Computed values

crystal	symmetry	theory	G-modulus [GPa]	Young's modulus E [GPa]	expt.
YGa₂	No. 131	r2SCAN	60	145	-
face-centered cubic lanthanum	-	r2SCAN	11	28	La (P63/mmc): Young's modulus 38.6 GPa (polycrystal, 298 K); La (α, dhcp, P63/mmc): shear modulus 14.3 GPa
ScInTeO₆	No. 150	r2SCAN+rVV10	73	191	-
α-quartz silica	-	r2SCAN	44	96	shear modulus 44.1 GPa (single crystal, Hill average of measured single-crystal constants), Young's modulus 76 GPa (quartz, single crystal, whisker, tensile along whisker axis)